Computed values

W$_3$VS$_8$ (space group P$\bar{6}$m2), biaxially strained by -1.5% in the (0001) plane | PBE+D3(BJ) | density of states within about 0.4 eV of the Fermi level 0.171 states/eV per atom | spin polarisation near the Fermi level -17.51 % | largest spin moment on one atom 0.663 μB | energy relative to the unstrained cell 7.357 meV/atom | mean in-plane stress, positive in tension -4.512 GPa
ordered SnS$_{0.25}$Se$_{1.75}$ (space group C2), same cell size and shape as Ge$_4$SSe$_7$ | HSE06@PBE | calculated smallest direct gap 2.017 eV
TiSnS$_3$Se (space group P3m1) | PBE+D3(BJ) | volume 21 Å³ per atom
CdGe$_2$I$_6$ (space group P$\bar{3}$m1) | LDA | hole mass (harmonic mean over directions) 0.978 m_e
WSeS (space group P$\bar{6}$m2) | PBE+D3(BJ) | energy of formation -0.8 eV per atom
ordered Hf$_{0.25}$Zr$_{0.25}$Ti$_{0.5}$O$_2$ (space group I$\bar{4}$), biaxially strained by +1% in the (001) plane | PBE | lattice constant a 5.034 Å | lattice constant c 10.45 Å | density 6.188 g/cm³ | mean distance to the nearest neighbour 1.916 Å | shortest distance from Hf to its first shell of neighbours 2.160 Å | longest distance from Hf to its first shell of neighbours 2.261 Å
ZrSn$_4$S$_8$Se$_2$ (space group P3m1), +1.5% biaxial strain in (0001), no Poisson relaxation | HSE06@PBE | calculated smallest direct gap 1.992 eV
beta-CuCl | PBE | elastic constant C33 76.83 GPa | elastic constant C44 9.43 GPa | Poisson's ratio (Hill average) 0.399 | longitudinal speed of sound in a polycrystal 3.918 km/s | transverse speed of sound in a polycrystal 1.608 km/s | elastic Debye temperature 199.2 K [lab value: CuCl (F-43m): Debye temperature 179 K; CuCl (zincblende, F-43m): Poisson's ratio 0.396 (Hill average from single-crystal stiffnesses, ultrasonic pulse), longitudinal speed of sound 3.512 km/s (Hill average from single-crystal stiffnesses, ultrasonic pulse), transverse speed of sound 1.456 km/s (Hill average from single-crystal stiffnesses, ultrasonic pulse)]
TaNb$_2$TiCo$_8$ (space group P3m1), uniaxial strain ε = +1% along [0001] | PBE | mean transverse strain -0.274 %
W2MoO9 (space group Cmmm), +1.5% biaxial strain in the (001) plane | PET-OMAD-S (machine-learned potential) | volume 15 Å³ per atom
BaSrTa2O6 (space group P4/mmm), -0.8% uniaxial strain along [100] | PBEsol | energy relative to the unstrained cell 0.872 meV/atom | uniaxial stress, positive in tension -2.560 GPa
Pb$_3$ZrTi$_2$O$_9$ (space group P4mm), uniaxial strain ε = +1% along [110] | PBE | mean transverse strain -0.801 %
Nd$_2$CuO$_4$ (space group I4/mmm) | PBEsol | density of states within about 0.2 eV of the Fermi level 1.634 states/eV per atom | spin polarisation near the Fermi level 95.44 % | largest spin moment on one atom 2.721 μB [lab value: ordered moment 1.3 μB (for Nd, roughly, at 0.4 K, by neutron scattering, on a single crystal)]
ordered TaW$_{0.5}$Mo$_{1.5}$C$_3$ (space group Cm), uniaxial strain ε = +3% along [001] | PBE (remark: doubtful) | longest distance from Mo to its first shell of neighbours 2.439 Å
TlAlF$_4$ (space group I4/mcm), biaxially strained by +1.5% in the (110) plane | PET-OMat-S (machine-learned potential) | energy relative to the unstrained cell 2.376 meV/atom | mean in-plane stress, positive in tension 1.659 GPa
Ni2Zn2PAs (space group P4mm) | SevenNet-l3i5 (machine-learned potential) (remark: without LO-TO splitting) | top optical phonon 280 cm⁻¹
ZrO2 (space group P42/nmc), -1.2% biaxial strain in the (001) plane | CHGNet 0.3.0 (machine-learned potential) (remark: without LO-TO splitting) | top optical phonon 585 cm⁻¹ [lab value: unstrained ZrO2 (tetragonal, P42/nmc): highest zone-centre phonon 648 cm⁻¹ (powder, Raman spectroscopy)]
ZrHf$_2$SSe$_5$ (space group P3m1), uniaxial strain ε = -0.5% along [0001] | optB86b-vdW | calculated band gap 0.3 eV
InBSb2 (space group P3m1) | RPBE+D3 (remark: doubtful: it includes the strain energy of another functional's geometry) | energy of formation 0.4 eV per atom
ordered Ga$_{0.25}$Al$_{0.75}$P$_{0.75}$As$_{0.25}$ (space group R3m) | GFN1-xTB (tight binding) | volume 22 Å³ per atom
L12 MnNi$_3$ | PBEsol | volume 11 Å³ per atom [lab value: volume 11.60 Å³/atom (diffraction)]
CdZn$_2$Sc$_2$O$_6$ (space group R3m) | r²SCAN (remark: doubtful: it includes the strain energy of another functional's geometry) | energy of formation -2.5 eV per atom
Cr$_3$CN$_2$ (space group P$\bar{3}$m1) | PBEsol | density 6.523 g/cm³ | mean distance to the nearest neighbour 2.013 Å | lattice constant a 2.863 Å | lattice constant c 14.06 Å | mean distance from the Cr site to its 6 nearest neighbours 2.026 Å
ZnS (space group P6$_3$mc), relaxed at 12 GPa from wurtzite | PBEsol | enthalpy relative to the R3m structure 2.06 meV/atom
L12 TiPd$_3$ | PBE | density 10.10 g/cm³ | mean distance to the nearest neighbour 2.774 Å | lattice constant a 3.923 Å | mean distance from the Ti site to its 12 nearest neighbours 2.774 Å [lab value: a = 3.82 Å (diffraction)]
NbCrAlC (space group P$\bar{6}$m2), biaxially strained by +0.8% in the (11$\bar{2}$0) plane | r²SCAN | calculated band gap 0.0 eV
LuIn$_2$Ga (space group P4/mmm), uniaxial strain ε = -0.8% along [100] | PBEsol | volume 21 Å³ per atom
Ga$_2$AlN$_3$ (space group Cm), biaxially strained by +1.5% in the (001) plane | PBEsol | hole mass (harmonic mean over directions) 0.552 m_e | energy relative to the unstrained cell 5.335 meV/atom | mean in-plane stress, positive in tension 5.171 GPa
PbGeSi$_4$N$_8$ (space group R3m) | GFN1-xTB (tight binding) | volume 10 Å³ per atom
t-HfO$_2$, under an applied pressure of 20 GPa | PBEsol | calculated band gap 4.5 eV [lab value: HfO2 (monoclinic, P21/c) at ambient pressure: band gap 5.7 eV]
WMo$_2$Si$_6$ (space group C222) | r²SCAN | energy of formation -0.4 eV per atom
GaAl2P3 (space group I-4m2) | PBEsol | volume 20 Å³ per atom